First-principles data

PET-OMAD-S (machine-learned potential) predicts that AuAs in Cmcm has a shear modulus (Hill average) of 12.41 GPa, a Young's modulus (Hill average) of 35.28 GPa, a Poisson's ratio (Hill average) of 0.422, a longitudinal speed of sound in a polycrystal of 2.929 km/s, a transverse speed of sound in a polycrystal of 1.076 km/s and an elastic Debye temperature of 131.7 K.
DFT-PBEsol predicts that TiMo2Si2C5 in R3m has a density of states within about 0.2 eV of the Fermi level of 0.419 states/eV per atom, a shear modulus (Hill average) of 69.03 GPa, a Young's modulus (Hill average) of 187.1 GPa, an elastic constant C11 of 330.2 GPa, an elastic constant C12 of 149.3 GPa and an elastic constant C13 of 147.5 GPa.
TASK predicts that BFCl2 in Cmcm (at 1.5 GPa) has a calculated smallest direct gap of 6.955 eV.
DFT-HSE06 gives BaNiZnF6 in P312 a volume of 16 Å³/atom.
sX-LDA gives MgZnHg4Se4Te2 in Cm a calculated band gap of 0.5 eV.
LDA (VWN) gives Mn2FeAl in P4/mmm a net moment of 1.3 μB/atom.
DFT-PBEsol gives BeZnGe2As4 in I-4 (+6.75% shear deformation between [100] and [001]) a lowest optical phonon at the zone centre (negative if imaginary) of 79.12 cm⁻¹.
DFT-PBEsol gives YScInN3 in Imm2 (under biaxial strain of -1% in the (001) plane) a volume of 13 Å³/atom.
PET-OMAD-S (machine-learned potential) gives CaGa2As2 in R-3m (remark: without LO-TO splitting) a top optical phonon of 271 cm-1.
TM predicts that MgAu2Ga in P4/mmm (remark: doubtful) has a mean Fermi velocity of 11.61 10⁵ m/s.
rVV10 gives PbP in P-3m1 (remark: doubtful) a density of states within about 0.2 eV of the Fermi level of 0.599 states/eV per atom.
DFT-PBEsol gives CaTi2Cu3 in P4/mmm (lattice fixed to that of CaTi2Ir3) a net moment of 0.2 μB/atom.
DFT-HSE06 gives AgGaTe2O8 in C2/m (remark: doubtful: it relaxed to a cell whose proportions differ from the given one's by over 8%; without LO-TO splitting) a top optical phonon of 883 cm-1.
Experiment gives unstrained CaGe2O5 (P-1) a volume of 11.35 Å³/atom (diffraction). PET-OMat-S (machine-learned potential) gives triclinic CaGe2O5 (under biaxial strain of -1% in the (100) plane) a volume of 12 Å³/atom.
optB88-vdW predicts that D019 WCo3 has a net moment of 0.2 μB/atom.
DFT-HSE06 gives BaAl2Se4 in Cccm (lattice fixed to that of BaAl2S4) a calculated band gap of 3.8 eV.